First-principles data

Crystal  Symmetry  Case  Functional  Remark  Result  experiment
NaTlCu2Te2  P-3m1  -  DFT-PBEsol  -  formation energy per atom -0.3 eV atom⁻¹  -
AlTiSr₂O₆  Fm-3m, no. 225  -  DFT-r2SCAN  -  volumetric mass density 5.030 g/cm3; mean nearest-neighbor separation 2.070 Å; length of lattice vector a 7.703 Å; mean Ti-site bond distance (CN = 6) 1.952 Å  -
Ti₂W₂S₇Se  P3m1, no. 156  -  HSE06+D3(BJ)  -  calculated energy gap 0.0 eV  -
ZnMg₄Se₅  I4/m, no. 87  -  r2SCAN+D3(BJ)  -  electron band mass 0.34 m₀  -
rhombohedral BaTiO3  R3m  -  DFT-PBEsol  without LO-TO splitting  maximum zone-center phonon frequency (no LO-TO splitting) 512 1/cm  highest zone-centre phonon 522 cm⁻¹ (single crystal, Raman scattering)
CuNiZrSi₂  I-4m2, no. 119  -  MACE-MPA-0 (machine-learned potential)  without LO-TO splitting  maximum zone-center phonon frequency (no LO-TO splitting) 459 1/cm  -
SnCa₈GeP₂  I4/mmm, no. 139  at 3 GPa  PET-OMat-S (machine-learned potential)  without LO-TO splitting  maximum zone-center phonon frequency (no LO-TO splitting) 239 1/cm  -
Sn₄Ni  Fmmm, no. 69  -  DFT-r2SCAN  -  V/N 24 Å³/atom  -
Pt₂Hf₂Se₇Te  P3m1, no. 156  -  r2SCAN+rVV10  -  V/N 24 Å³/atom  -
Li₄Si₂SeS₅  P1, no. 1  -  DFT-PBEsol  -  electron band mass 0.48 m₀  -
beta-WB  Cmcm, no. 63  -  DFT-r2SCAN  -  length of lattice vector a 3.162 Å; cell parameter along the b axis 8.458 Å; lattice constant c 3.095 Å; volumetric mass density 15.62 g/cm3; mean nearest-neighbor separation 2.092 Å; d_min(B–first shell) 1.862 Å  a = 3.135, b = 8.454, c = 3.066 Å (on the paper's own axes), density 16 g/cm³ (β)
B₃As₂Sb  P-4m2, no. 115  -  DFT (LDA)  -  formation energy per atom 0.1 eV atom⁻¹  -